First-principles data

When Al3 B3 Ba4 O13 in P-43n is calculated with r²SCAN, the calculated band gap is 4.21 eV.

When silver cobalt fluoride (AgCoF3) in Imma is calculated with r²SCAN, the calculated band gap is 0.90 eV.

When yttrium hafnium oxide (Y4Hf3O12) in P-1 is calculated with GGA-PBE, the calculated band gap is 4.57 eV.

We ran HSE on mercury arsenide (HgAs2) in I4122 and found that its calculated band gap is 0.00 eV.

We ran HSE on Al2 H4 O9 Si2 in P1 and found that its calculated band gap is 7.08 eV.

We ran HSE on Br5 Kr1 Nb1 in P-1 and found that its calculated band gap is 2.57 eV.

When h-MgO in P63/mmc is calculated with r2SCAN+rVV10, the calculated band gap is 4.07 eV. In the lab, MgO (rocksalt, Fm-3m) shows a band gap of 7.5 eV (approximate value).

When magnesium platinum oxide (Mg6PtO8) in Pmmm is calculated with HSE, the calculated band gap is 4.26 eV.

When Ag3VO4 in I-42d is calculated with HSE, the calculated band gap is 2.05 eV.

When Br6 Cl1 Cs2 Sb1 in Fm-3m is calculated with HSEsol, the calculated band gap is 1.00 eV.

When α-argentic fluoride is calculated with r2SCANh, the calculated band gap is 1.99 eV. Experimentally, it has a band gap of 2.2 eV (alpha-AgF2, ceramic, spectroscopic ellipsometry).

We ran DD-r2SCANH with spin-orbit coupling on sodium lithium gold sulfide (Na2Li3AuS3) in Cccm and found that its calculated band gap is 4.03 eV.

We ran rev-vdW-DF2 on PI4Br in P-43m and found that its calculated band gap is 1.04 eV.

We ran r2SCANh on copper niobium oxide (CuNbO3) in C2/m and found that its calculated band gap is 2.00 eV. Experiment gives it a band gap of 2.0 eV.

We ran r²SCAN on lithium lead oxide (Li2Pb2O5) in P21/m and found that its calculated band gap is 1.27 eV.

When La2Al3I12Br3 in R32 is calculated with r²SCAN, the calculated band gap is 2.98 eV.

We ran r²SCAN on ScNiRhGa4 intermetallic in P4/mmm and found that its calculated band gap is 0.00 eV.

When BePtBr4 in C2/c is calculated with HSE06+D3, the calculated band gap is 2.93 eV.

When BeB2O4 in I-4 is calculated with GGA-PBE, the calculated band gap is 6.76 eV.

We ran r2SCAN+U+rVV10 on Tl4VCl6 in Im-3m and found that its calculated band gap is 1.74 eV.

We ran HSE on B1 Mn1 Si1 in Cmcm and found that its calculated band gap is 0.00 eV.

When Ra2HgWO6 in I4/m is calculated with r2SCANh, the calculated band gap is 3.40 eV.

We ran r²SCAN on SrGaSn2 intermetallic in P4/nmm and found that its calculated band gap is 0.00 eV.

We ran r2SCAN+rVV10 on Br1 Cl5 Eu3 in P3m1 and found that its calculated band gap is 1.22 eV.